DFT results

When a sheet of beta-InSe (space group P63/mmc) (2 layers) is calculated with rev-vdW-DF2, the conduction band minimum below the vacuum level is 4.92 eV. Experimentally, InSe (layered, R3m) has an electron affinity of 4.45 eV (few layers).
When a (110) film of CsI (about 11 Å thick, with K for the outermost Cs) is calculated with DFT-PBE, the conduction band minimum below the vacuum level is 2.11 eV.
We ran DFT (LDA) on a (110) film of CdSe (about 9 Å thick) and found that its conduction band minimum below the vacuum level is 4.76 eV.
We ran DFT (LDA) on a sheet of orthorhombic MoS<sub>4</sub>W (space group Pmma) (layer number N = 1) and found that its conduction band minimum below the vacuum level is 4.28 eV.